First-principles data

Compound, Symmetry, System, measured, Method, Remark, Result
KSrCa3Co8GaGe7, I4mm, -, -, r²SCAN+rVV10, -, ΔHf -0.31 eV atom⁻¹
NiIr2Ge6, Immm, -, -, r2SCAN, -, volume per atom 16.6 A^3/atom
YScCu2Zn2P4, P3m1, -, -, r2SCAN, -, net magnetization 0.00 μB/atom
BeF2, Cmcm, -, -, HSE06, -, calculated minimum direct energy gap 10.91 eV
PtBiSb, P2_13, -, -, r²SCAN+rVV10, -, bulk modulus K 108 GPa
U3Au3Sn4, I-43d, -, -, r2SCAN, -, ΔHf -0.41 eV atom⁻¹
Li4ZnTeO6, C2, (131) face, -, r2SCAN, -, γ_surf 1.01 J/m²
CdAl2SiP4, Pc, Ag-for-Cd substitution (Ag_Cd), -, "the study of a defect (r²SCAN+rVV10, against HSE06's band edges)", -, mid-gap defect formation energy in the most favourable chemical-potential limit 0.29 eV
CaF2-type PtAl2, -, -, formation enthalpy -252 kJ/mol (quoted from the de Boer and Pretorius compilations), r2SCAN, -, ΔHf -0.97 eV atom⁻¹
Cs2Ru8Ir4Al7Ge3Si2, I4/mmm, -, -, r²SCAN+rVV10, -, average surface energy γ_avg of the Wulff particle 0.31 J/m²; Wulff area ratio A_{hkl}/A_total for the dominant form 89 %; Wulff shape flatness 15.49; elongation of the Wulff shape 1; Wulff crystal sphericity 0.35
ScAlO3, C2/m, (100) surface, -, r2SCAN, -, ionisation energy 6.69 eV
CuAlF6, R-3, -, -, r²SCAN+rVV10, -, volume per atom 10.3 A^3/atom
Tl2Mg11Cd4Te16, Cm, -, -, r2SCAN, -, net magnetization 0.00 μB/atom
LiMo3O2N2, P2_1/m, -, -, r2SCAN, -, shear modulus of elasticity 132 GPa; Young's modulus 331 GPa
BaPbSe2, C2/c, -, -, G₀W₀@r²SCAN (with r²SCAN's spin-orbit coupling added), -, "calculated min. direct gap (G0W0, incl. SOC) 2.15 eV; smallest vertical gap minus band gap by single-shot GW including spin-orbit effects 0.00 eV"
monoclinic InVO4, C2/m, (110) face, -, r²SCAN+rVV10, -, electron affinity (semilocal DFT) 3.76 eV; semi-local DFT ionization potential (IP) 7.10 eV
Mg2Hf5O12, P-1, "(111) face, against: GaAs", -, "band alignment (HSE06, as a correction to r²SCAN)", -, HSE06 conduction band offset relative to GaAs 2.28 eV; HSE06 valence band offset (hole barrier) from GaAs 2.70 eV; HSE06 limiting barrier height from GaAs at the most stable surface 2.28 eV
Ga2Nb5N4, P-6m2, "(0001) face, slab: large", -, RPBE, -, adsorption energy of atomic oxygen at the GGA-RPBE level -0.13 eV
KTaTeO6, Imma, (011) face, -, r2SCAN, -, ionisation energy 4.78 eV
Sr29La2O32, C2/m, (001) face, -, r2SCAN, -, γ_surf 0.61 J/m²
quaternary Heusler MnCoNiSn, -, -, -, r2SCAN, -, volume per atom 13.8 A^3/atom
Sr2Pd2Zn, Immm, (001) face, -, r2SCAN, -, workfunction 2.26 eV
Ti32Ge16O, P-6m2, nonmagnetic calculation, -, r2SCAN, -, ΔHf -0.62 eV atom⁻¹
CuAl2VN4, I-42m, (101) face, -, r2SCAN, may be polar, γ_surf 2.20 J/m²
Rb32AcTi7O31F, P1, (110) surface, -, r2SCAN, -, γ_surf 0.35 J/m²
ordered Sn0.5Ge0.5Te, R3m, (10-17) face, -, r²SCAN+rVV10, -, γ_surf 0.35 J/m²
Cu29O16, R-3m, -, -, r2SCAN, -, volume per atom 13.1 A^3/atom
ThMg2, Fd-3m, -, ThMg2 (phase not stated): formation enthalpy -7.5 kcal/mol (298 K), r2SCAN, -, ΔHf 0.00 eV atom⁻¹
Ag3AuIn2(SO4)6, C2/m, -, -, r²SCANh, -, ΔHf -1.26 eV atom⁻¹
YThCu6Be4, P6/mmm, (10-10) face, -, r2SCAN, -, γ_surf 1.66 J/m²
Nd3MgAlS7, P6_3, -, -, r2SCAN, -, mass density 4.39 g/cc; E_compound − E_competing phases -6 meV atom⁻¹
Fe4Ni5Al10, I4/m, "(101) face, nonmagnetic calculation", -, PBEsol, -, workfunction 4.51 eV